DFT results

Formula	Symmetry	System	Theory	Calculated band gap [eV]	expt.
Ca3Pd2Ag (110)	P4/mmm	10.0 Å thick film	GGA-PBEsol	0.00	-
NbMo2S2Se4	Cm	-	HSE06+D3(BJ)	0.00	-
TaNiGe (100)	Pnma	9.3 Å thick film	GGA-PBEsol	0.00	-
B2 CsAu	-	-	MS2	0.98	band gap 2.5 eV
HfGa2Al3	P-4m2	-	HSE06	0.00	-
Sc4RhAu2Ag	R-3m	(10-10) surface, 6.8 Å film	HISS	0.00	-
MoPd3	R-3m	-	HISS	0.00	-
In2HfSe3	P2_1/m	-	HSE06	0.62	-
Ba2Sb2O7	Cmcm	-	GGA-PBEsol	0.00	-
NbW2	P-3m1	(10-10) surface, 11.7 Å film	GGA-PBEsol	0.00	-
ordered Cs0.5Rb0.5KPtTe2	C2	-	r²SCAN	1.16	-
MgSbSe2I	C2/m	-	r²SCAN	1.57	-
ordered K0.5Li0.5TaO3	R3	-	HSE06	4.37	-
PtAl4Si (10-10)	R-3m	7.3 Å thick film	HSE06	0.00	-
Lu2TiO5	Cmcm	-	HSE06	4.87	-
Mg3La2Pd2	C2/m	(100) surface, 14.4 Å film	HSE06	0.00	-